Simulation summary

| compound | space group | case | method | remark | energy of formation [eV per atom] | experimental value |
|---|---|---|---|---|---|---|
| In3Na5O4 | I4/mmm, #139 | - | GGA-PBE | - | -0.92 | - |
| W2Mo2SeS7 | Cm | - | GGA-PBE | doubtful: it includes the strain energy of another functional's geometry | -0.86 | - |
| Sn2HfRuO6 | Fm-3m, #225 | - | GGA-PBE | - | -1.67 | - |
| FeVO3 | R3c, #161 | - | GGA-PBEsol | - | -1.86 | - |
| SrMgGe | F-43m, #216 | - | vdW-DF-cx | - | -0.51 | - |
| Cd2Hg2ZnSe5 | Imm2 | - | PET-OMat-S (machine-learned potential) | - | -0.46 | - |
| LiCsBr2 | P4/mmm, #123 | - | GGA-PBE | - | -1.49 | - |
| Zr4SSe7 | C2 | - | DFT-LDA | - | -1.01 | - |
| CuMnP2O8 | P21/m, #11 | - | PBE+U | - | -2.16 | - |
| In2GaAlAs4 | I-4, #82 | - | GGA-PBEsol | - | -0.28 | - |
| ZrTa3Si4 | Pmm2, #25 | - | DFT-LDA | doubtful: it relaxed to a cell whose proportions differ from the given one's by over 8% | -0.37 | - |
| Pb2Si3C3Sn2 | R3m | - | MACE-MPA-0 (machine-learned potential) | - | 0.59 | - |
| AgCo2Ni | P4mm, #99 | - | GGA-PBE | - | 0.19 | - |
| carbon dioxide | C2/c, #15 | - | r²SCAN | doubtful: it includes the strain energy of another functional's geometry | -0.82 | - |
| HfTi2VSi8 | Pm, #6 | - | rVV10 | doubtful: it includes the strain energy of another functional's geometry | -0.34 | - |
| FeCo2Pd | P4/mmm, #123 | - | PET-OMat-S (machine-learned potential) | - | 0.02 | - |
| YSc3Al2N6 | P3m1 | P3m1 order with 8% unlike pairs | r²SCAN | - | -1.80 | - |
| yttrium tantalate | P-4m2, #115 | - | GGA-PBE | - | -3.07 | YTaO4 (M' monoclinic, P2/c): formation enthalpy = -3.571 eV/atom (powder, 298 K, oxide melt solution calorimetry with literature oxide enthalpies) |
| GeSi6C7 | R3m, #160 | - | GGA-PBEsol | - | -0.18 | - |
| Au2Al | P63/mmc, #194 | - | GGA-PBEsol | - | -0.30 | Au2Al (γ): formation enthalpy = -104.7 kJ/mol |
| HfNbNO3 | P21, #4 | - | MACE-MPA-0 (machine-learned potential) | - | -2.68 | - |
| W2SSe3 | P3m1, #156 | - | DFT-LDA | doubtful: it includes the strain energy of another functional's geometry | -0.71 | - |
| CaSnHf2O6 | P4/mmm | - | GGA-PBEsol | - | -2.94 | - |
| LiCuF2 | P4/mmm | - | SevenNet-l3i5 (machine-learned potential) | doubtful: it relaxed to a cell whose proportions differ from the given one's by over 8% | -1.86 | - |